Simulation summary

r2SCAN run on LaPO [Cmcm] finished: bulk modulus B = 81 GPa
r2SCAN+rVV10 run on Hg19Cs5 [I4/m, No. 87] finished: formation energy from the elements = -0.2 eV atom⁻¹
r2SCAN run on Al6Fe6Er [Immm, No. 71] finished: density = 6.06 g/cm3, E_compound − E_competing phases = -8 meV per atom, DOS at the Fermi level = 0.46 per eV per atom
r2SCAN+rVV10 run on AlCdAsTe (01-18) [R3m, No. 160] finished: surface energy per unit area = 0.5 J/m^2
r2SCAN run on Ti3CdN2 [P63/mmc, No. 194] finished: volume = 13 Å3/atom
r2SCAN run on Al4U (001) [Imma, No. 74] finished: electron work function = 4.2 eV
r2SCAN+rVV10 run on MgBa2Li3Sb4 [P-4m2, No. 115] finished: density = 4.86 g/cm3, E_compound − E_competing phases = 85 meV per atom, E_coh = 3.13 eV atom⁻¹, DOS at the Fermi level = 0.34 per eV per atom
r2SCAN run on Nb7P4 (10-1) [C2/m, No. 12] finished: electron work function = 4.2 eV
HSE06 run on WNiO4 [P2/c, No. 13] finished: computed minimum direct energy gap = 4.06 eV; vs measured: WNiO4 (P2/c): smallest direct gap 3.0 eV (nanostructure, UV-Vis-NIR absorbance)
G0W0 with spin-orbit coupling run on Cd2Ge2As3P [C2, No. 5] finished: computed electronic band gap = 0.6 eV
HSE06 run on Al2ZnTe4 [I-4, No. 82] finished: computed electronic band gap = 2.5 eV
DD-RSH-CAM with spin-orbit coupling run on AlAuZn2S4 [I-42m, No. 121] finished: computed electronic band gap = 3.0 eV
HSE06 run on MgKCl3 [Pnma, No. 62] finished: computed electronic band gap = 6.6 eV
r2SCAN run on VZr27Te26 [P-6m2, No. 187] finished: largest atomic magnetic moment = 2.85 μB, net magnetization = 0.05 T, absolute spin polarisation at the Fermi level = 54 %, energy of the lowest non-ferromagnetic order relative to the ferromagnetic state = 10 meV per magnetic atom
r2SCAN run on In5CuRh6 [Cmmm, No. 65] finished: bulk modulus B = 176 GPa
derived from HSE06, and from the study of doping limits (r2SCAN, against HSE06's band edges) run on Cu2Al2TeS3 [C2] finished: separation of the n-type and p-type Fermi-level pinning energies = 1.22 eV
HSE06 run on UNa2GeO6 [P42/m, No. 84] finished: volume = 14 Å3/atom
LDA run on Al8PdSc2 [P4/mmm, No. 123] finished: bulk modulus B = 103 GPa
HSE06+D3 run on SiS2 [P42/nmc] finished: computed minimum direct energy gap = 2.89 eV, density = 2.55 g/cm3, E_compound − E_competing phases = 45 meV per atom; vs measured: SiS2 (Ibam): density 2020 kg/m³ (298 K)
r2SCAN, against HSE06's band edges run on γ-Y2Si2O7, K interstitial defect (K_i) finished: donor ionization energy = 1.73 eV, deepest defect level measured from the nearest band edge = 1.73 eV
the study of a defect in DD-RSH-CAM (with r2SCAN's lattice and size correction) run on β-CdP2, N interstitial defect (N_i) finished: DD-RSH-CAM donor ionization energy = 1.40 eV, defect acceptor level above the VBM (DD-RSH-CAM) = 1.15 eV, DD-RSH-CAM depth of the defect's deepest level from the nearer band edge = 1.05 eV
r2SCAN run on MgO finished: bulk modulus B = 167 GPa; vs measured: bulk modulus 159.9 GPa (isothermal, acoustic)
rev-vdW-DF2 run on Bi4P2Te3 [P-3m1, No. 164] finished: magnetic moment = 0.0 μB per atom
r2SCAN+rVV10 run on Ag12Cs2Te7 [P-3, No. 147] finished: formation energy from the elements = -0.3 eV atom⁻¹